Computed values

hexagonal Gd2O2S / MACE-MPA-0 (machine-learned potential) / volume: 17.3 Å³ per atom; vs experiment: volume = 17.15 Å³/atom (293 K, diffraction)
Fe2Ga3 in P-3m1, #164 / DFT (r2SCAN) / volume: 14.8 Å³ per atom
BaPd2Sn in R-3m, #166 / SCAN+rVV10 / volume: 25.4 Å³ per atom
ordered MgS0.5Te0.5 in R-3m, #166 / hybrid DFT (HSE06) / volume: 21.6 Å³ per atom
Zr2AlN in R-3m / DFT (PBEsol) / volume: 16.1 Å³ per atom
SrN3F in P21/m / vdW-DF-cx / volume: 13.8 Å³ per atom
CaLa2Ru in P4/mmm, #123 / hybrid DFT (HSE06) / volume: 32.6 Å³ per atom
FeMn in Pm-3m, #221 / r2SCAN-L / volume: 11.2 Å³ per atom
Zn3TeS2 in I2_12_12_1, #24, (001) in-plane biaxial strain of +3% / DFT (r2SCAN) / volume: 21.0 Å³ per atom
ordered Ge2.5Si0.5N4 in F-43m, #216 / PET-OMat-S (machine-learned potential) / volume: 9.9 Å³ per atom
Nb3VAu3 in P-6m2, #187 / PET-OMat-S (machine-learned potential) (remark: not the ground state) / volume: 17.9 Å³ per atom
LiNa2AgI4 in I-42m / DFT (PBEsol) / volume: 37.7 Å³ per atom
HfZr2Ga3Al6 in Fmmm, #69 / MACE-MPA-0 (machine-learned potential) / volume: 17.1 Å³ per atom
PdAuCoSn2 in P3m1, #156 / BLYP / volume: 20.1 Å³ per atom
SrAuIn2Ge in I4mm, #107 / PET-OMat-S (machine-learned potential) / volume: 25.4 Å³ per atom
NiPtAg2O4 in P2/m, -1.5% uniaxial strain along [010] / BEEF-vdW / volume: 13.5 Å³ per atom